Computed values

At the HISS level, Cu2ZnGeTe4 in I-4 (-0.5% biaxial strain in the (110) plane) shows a theoretical smallest direct gap of 1.274 eV, a strain energy of 0.468 meV/atom and a mean in-plane stress σ<sub>∥</sub> (positive = tensile) of -0.554 GPa.
According to hybrid DFT (HSE06), ilmenite-type TiZnO<sub>3</sub> (under uniaxial strain of +0.75% in the [0001] direction) has a theoretical smallest direct gap of 4.792 eV. Measurements on unstrained TiZnO3 (R-3) find a band gap of 3.1 eV.
At the HISS level, zircon VScO<sub>4</sub> (pressurized to 2 GPa) shows a theoretical smallest direct gap of 5.075 eV. As measured, VScO4 (I41/amd) at ambient pressure has an optical gap of 3.49 eV (77 K, lowest band of the luminescence excitation spectrum).
At the GW (G0W0@PBE) level, Ga<sub>5</sub>B<sub>3</sub>P<sub>8</sub> in R3m, rhombohedral shows a theoretical smallest direct gap of 1.747 eV.
According to hybrid DFT (HSE06), AgLu<sub>2</sub>P<sub>2</sub>O in C2/m, monoclinic has a theoretical smallest direct gap of 0.440 eV.
According to r2SCAN+D4, AuKRbAs in P2<sub>1</sub>/m, monoclinic has a theoretical smallest direct gap of 1.221 eV.
According to HSE06+D3(BJ), InGeO<sub>3</sub> in P-31m, trigonal has a theoretical smallest direct gap of 3.151 eV.
According to PBEsol+U, InMn<sub>2</sub>AgTe<sub>4</sub> in I-42m, tetragonal (-1.5% biaxial strain parallel to (001)) has a theoretical smallest direct gap of 1.146 eV.
At the DD-RSH-CAM level, Mg3HgTe4 in P-43m shows a theoretical smallest direct gap of 2.324 eV.
At the r2SCANh level, BaHOI in P6<sub>3</sub>mc, hexagonal (pressurized to 1.5 GPa) shows a theoretical smallest direct gap of 5.149 eV.
At the GW (G0W0@HSE06) level, AlCdSbSe in R3m, rhombohedral (-2% biaxial strain parallel to (0001)) shows a theoretical smallest direct gap of 1.534 eV.
According to hybrid DFT (HSE06), GaCuAg<sub>2</sub>F<sub>6</sub> in C2/m, monoclinic has a theoretical smallest direct gap of 2.839 eV.